DFT results

compound, space group, system, lab value, method, remark, static dielectric constant
KRb3Pt2H4, P-4m2, -1.6% uniaxial strain along [100], -, DFT (r2SCAN), -, 6.5
In2ZrF6, "C2/m, No. 12", "+2% [100] uniaxial strain, lateral dimensions fixed", -, DFT (r2SCAN), -, 22.3
CaPdH4, "Immm, No. 71", -, -, DFT (r2SCAN), -, 14.4
Be4SO3, "Amm2, No. 38", (001) plane strained biaxially by -1%, -, r2SCAN+D3(BJ), -, 8.6
MgCuAgHfTe4, I-4, -, -, DFT (r2SCAN), -, 10.3
GaInAl2O6, "P-3m1, No. 164", -, -, DFT (PBEsol), -, 12.2
YScF6, "Fm-3m, No. 225", -, -, DFT (PBEsol), -, 7.1
Mg4SSe2Te, "P-4m2, No. 115", uniaxial strain ∥ [110]: -0.8%, -, DFT (r2SCAN), -, 6.9
Li2HgI4, "P-42m, No. 111", -, -, DFT (PBEsol), -, 7.3
Mg2LiInS4, "I-42m, No. 121", -, -, DFT (r2SCAN), -, 6.8
InAl3PAs3, "Pmm2, No. 25", uniaxial strain ∥ [010]: -1%, -, DFT (PBEsol), doubtful, 12.4
RbBiO2, "C2/c, No. 15", -, -, DFT (PBEsol), -, 12.1
YAgS2, "P212121, No. 19", -, -, DFT (PBEsol), -, 17.0
strontium carbonate, "R3m, No. 160", uniaxial strain ∥ [1-100]: +2%, "unstrained SrCO3 (Pnma): static permittivity = 8.85 (powder, 298 K, dielectric measurement at 200 kHz)", DFT (PBEsol), -, 9.1
LaThN2I, P21/m, -, -, DFT (PBEsol), -, 16.6
strontium gallate, "Fd-3m, No. 227", -, "SrGa2O4 (P21/c): static permittivity = 9.2 (ceramic, microwave frequency, sintered at 1275 C)", DFT (r2SCAN), -, 12.4
K2HgSiS4, "I-42m, No. 121", -, -, DFT (PBEsol), -, 9.4
zinc(II) sulfide, "P63mc, No. 186", under 10 GPa, ZnS (phase not stated) at ambient pressure: static permittivity = 8, DFT (PBEsol), -, 8.1
Cs2Pt3Se4, "Fmmm, No. 69", -, -, DFT (r2SCAN), -, 9.3
CsRb3Ca4As2Sb2, "I4mm, No. 107", -, -, DFT (PBEsol), -, 12.5
strontium hexafluorogermanate, "Fm-3m, No. 225", (111) plane strained biaxially by -2.4%, -, DFT (r2SCAN), -, 4.2
calcium hexafluoroplumbate(IV), "Fm-3m, No. 225", under 4 GPa, -, BLYP, -, 5.8
In2PbBr2I2, "C2/m, No. 12", -, -, DFT (PBEsol), -, 25.7
SrZrGe2O7, "C2, No. 5", -, -, DFT (r2SCAN), -, 12.7